DFT results

tetragonal ZnPdLa₂As₂O₂ (space group P4̄m2, #115), +2.4% biaxial strain parallel to (110) by MACE-MPA-0 (machine-learned potential) → V/N 19.0 A^3/atom
cubic RhTi₃ (space group Pm3̄n, #223) by LAK → V/N 16.3 A^3/atom
cubic Rh₄NbSc (space group F4̄3m, #216) by r²SCAN → V/N 15.8 A^3/atom
rhombohedral Co₃WSi₄ (space group R3, #146) by GFN1-xTB (tight binding) → V/N 13.0 A^3/atom
CaAuCu (space group Imm2) by GGA-PBEsol → V/N 19.7 A^3/atom
Sr3Ca3GeO8 (space group C2/m) by SevenNet-0+D3(BJ) (machine-learned potential) → V/N 15.4 A^3/atom
LaSeO3F (space group P-1) by mBEEF → V/N 19.6 A^3/atom
hexagonal ZnRu₃ (space group P6̄m2, #187), +2% biaxial strain parallel to (101̄0) by GGA-PBEsol → V/N 13.8 A^3/atom
rhombohedral BiZn₃Sr₃As₂H₃ (space group R3, #146), at 5 GPa by PET-OMat-S (machine-learned potential) → V/N 18.5 A^3/atom
orthorhombic Si₂Se₃S (space group Fmm2, #42) by HSE → V/N 21.2 A^3/atom
tetragonal Al₂CO (aluminum monoxycarbide) (space group P4̄m2, #115) by GGA-PBEsol → V/N 11.1 A^3/atom
hexagonal Ti (titanium) (space group P6/mmm, #191), [0001] axis strained uniaxially by -0.75% by GFN1-xTB (tight binding) → V/N 18.2 A^3/atom [observed: unstrained Ti (P63/mmc): volume 17.66 Å³/atom (diffraction)]